DFT results

We ran HSE06 on triclinic Hg2 Mo2 O7 (space group #2) and found that its calculated min. direct gap is 3.39 eV. When rhombohedral K2 Pd3 Te4 (space group #166) is calculated with HSE06, the calculated min. direct gap is 0.99 eV. When rhombohedral Br3 Ge4 I1 Te2 (space group #160) is calculated with HSE06, the calculated min. direct gap is 1.54 eV. We ran HSE06 on rhombohedral Hg1 Li4 P2 (space group #166) and found that its calculated min. direct gap is 2.19 eV. When KAsF6 (space group P-1) is calculated with r²SCAN+rVV10, the calculated min. direct gap is 6.63 eV. When cubic Cl6 In1 K2 Y1 (space group #225) is calculated with HSE06, the calculated min. direct gap is 3.69 eV. We ran HSE06 on orthorhombic copper germanium sulfide (space group #36) and found that its calculated min. direct gap is 1.50 eV. Experiment gives Cu2GeS3 (Cc) a band gap of 1.59 eV (exciton photoluminescence). When Ba2CaF6 (space group Immm) is calculated with HSE06, the calculated min. direct gap is 8.71 eV.